First-principles data

## SnAs3 (R-3m)
phonons alone in r2SCAN, at 300 K results
electron MFP at 300 K from r²SCAN: 10.5 nm

## CASN (Cm, No. 8)
r2SCAN meta-GGA results
calculated minimum vertical gap between the valence and conduction bands: 3.86 eV
observed: CaAlSiN3 (alloy, Cmc21): band gap 5.0 eV

## TlPbOF (Pmc2<sub>1</sub>, No. 26)
r2SCAN, of the electrons alone, at long wavelengths results
optical anisotropy Δn: 0.044
refractive index: 2.316

## NaAgBr2 (R-3m), temperature: 300
PET-OMAD, anharmonic (SCPH) (on a structure that the potential relaxed and DFT didn't) results
static frequency of the softest supercell mode at 300 K from SCPH with an MLIP: 18 cm^-1
static frequency of the softest cell-doubling mode at 300 K (SCPH, machine-learned potential): 31 cm^-1
anharmonicity metric σ<sub>A</sub> (MLFF-based SCPH, T = 300 K): 0.48
vibrational free energy at 300 K from SCPH with a machine-learned potential: -69.5 meV per atom
dynamical stabilization temperature (SCPH, machine-learned potential): 0.0 K

## Pb4SCl6 (Imm2)
r2SCAN+rVV10 results
mass per unit volume: 6.11 g cm⁻³
formation energy ΔE<sub>cp</sub> relative to the most competing phases: 26 meV per atom
E<sub>coh</sub>: 3.42 eV/atom
observed: density 6.1 g/cm³ (orthorhombic, calculated from X-ray cell)

## LiCuF<sub>2</sub> (R-3m, No. 166)
r2SCAN+rVV10 results
atomic volume: 10.1 Å³ per atom

## anhydrite (calcium sulfate), pH: 7
a Pourbaix diagram (r2SCAN, with tabulated energies of ions and oxides) results
aqueous decomposition free energy ΔG<sub>pbx</sub> at 1.23 V and pH 7: 0.08 eV/atom
fraction of non-O, non-H atoms dissolved or released as gas at pH 7 and 1.23 V: 100 %
volume of O-bearing solid corrosion products normalized to the volume of material consumed (pH 7, 1.23 V): 0.0

## KGe<sub>5</sub>As<sub>5</sub>P<sub>2</sub> (Pmc2<sub>1</sub>, No. 26)
r2SCAN+rVV10 results
mass per unit volume: 3.85 g cm⁻³
formation energy ΔE<sub>cp</sub> relative to the most competing phases: 26 meV per atom
E<sub>coh</sub>: 3.50 eV/atom

## CaTiGeO<sub>5</sub> (Cc, No. 9)
r2SCAN meta-GGA results
net spin moment: 0.00 μB/atom

## AlGeTe (R-3m, No. 166)
r2SCAN+rVV10 results
mass per unit volume: 4.47 g cm⁻³
formation energy ΔE<sub>cp</sub> relative to the most competing phases: -36 meV per atom
E<sub>coh</sub>: 3.77 eV/atom

## Pt<sub>2</sub>CdZn (P4/mmm, No. 123)
r2SCAN meta-GGA results
atomic volume: 15.6 Å³ per atom
observed: volume 15.22 Å³/atom (diffraction)

## ilmenite-type lithium niobate
DFT (PBEsol) results
net spin moment: 0.00 μB/atom

## CuAlP<sub>4</sub> (P4<sub>3</sub>, No. 78)
HSE06 hybrid DFT results
calculated minimum vertical gap between the valence and conduction bands: 1.81 eV

## alpha-lithium gallate
r2SCAN meta-GGA results
mass per unit volume: 5.11 g cm⁻³
observed: LiGaO2 (orthorhombic, point group mm2, Pna21): density 4.187 g/cm³ (single crystal)

## TiSiPo (P4/nmm, No. 129)
isotropic Eliashberg theory in PBEsol results
isotropic Eliashberg T<sub>c</sub>: 0.0 K

## BaAgH3 (Pm-3m), temperature: 100
self-consistent phonons (a learned potential corrected by r2SCAN, on DFT's structure as the potential relaxed it when warm) results
dynamical stabilization temperature (SCPH, r2SCAN-corrected potential): 0.0 K